First-principles data

Q: What does r²SCAN give for LuNbO4 (space group P2/c)?
A: The calculated band gap is 3.82 eV.

Task: estimate the r²SCAN result for the (110) face of Ba2LuWO6 (space group Fm-3m, #225) (5.9 Å thick film).
Answer: calculated band gap 0.00 eV

Q: What does HSE give for the (11-20) face of BaRhCu2 (space group R3m, #160) (6.4 Å thick film)?
A: The calculated band gap is 0.00 eV.

Task: estimate the HSE result for the (010) face of SrMn2F6 (space group C2/m, #12) (4.1 Å thick film) (remark: not the ground state).
Answer: calculated band gap 4.59 eV

Q: What does HSE give for the (11-20) face of EuAl2Ge2 (space group P-3m1, #164) (4.2 Å thick film) (remark: doubtful)?
A: The calculated band gap is 0.67 eV.

Q: What does HISS give for the (100) face of EuPdGe3 (space group I4mm, #107) (4.4 Å thick film)?
A: The calculated band gap is 0.00 eV.

Task: estimate the SCAN+rVV10 result for Ba2Mg5Si3 (space group P4mm).
Answer: calculated band gap 0.00 eV

Task: estimate the r2SCAN+rVV10 result for AlIn3B4Sb6As2 (space group Cm, #8).
Answer: calculated band gap 0.00 eV

Task: estimate the GAM result for Y4InGaO (space group Pm, #6).
Answer: calculated band gap 0.00 eV

Task: estimate the GGA-PBEsol result for ZnAlAsSe (space group R3m, #160).
Answer: calculated band gap 1.33 eV

Q: What does r²SCAN give for the (001) face of La2In (space group Pnma, #62) (19.5 Å thick film)?
A: The calculated band gap is 0.00 eV.

Task: estimate the HSE06+D3 result for In3GaSe2S2 (space group Cm, #8) (remark: doubtful: it relaxed to a cell whose proportions differ from the given one's by over 8%).
Answer: calculated band gap 2.15 eV

Q: What does HSE06+D3 give for ZrSSe (space group P2/m, #10)?
A: The calculated band gap is 1.16 eV.
In the lab, ZrSSe (alloy, P-3m1) shows a band gap of 1.32 eV (optical absorption).

Task: estimate the HSE result for the (11-20) face of Ti3MoC4 (space group R-3m, #166) (7.6 Å thick film).
Answer: calculated band gap 0.00 eV

Task: estimate the HSE12 result for the (110) face of Zr5Ti4Ir4 (space group I4/m, #87) (14.9 Å thick film).
Answer: calculated band gap 0.00 eV

Q: What does HSE give for BaAl3GaO7 (space group P6_3, #173)?
A: The calculated band gap is 6.11 eV.